First-principles data

Sc$_{4}$ZrN$_{5}$ (space group I4/m) by DFT (r2SCAN) => formation energy from the elements -2.2 eV/atom
Bi$_{3}$InTe$_{6}$ (space group Cm) by r²SCAN+rVV10 => formation energy from the elements -0.3 eV/atom
Zr$_{24}$W$_{7}$MoN$_{48}$ (space group Cm) by DFT (r2SCAN) => formation energy from the elements -1.4 eV/atom
Al$_{4}$CO$_{4}$ (space group Cmc2$_{1}$) by r²SCAN+rVV10 => formation energy from the elements -2.5 eV/atom [lab value: formation enthalpy -2303 kJ/mol (powder, 298.15 K, vapour pressure measurements)]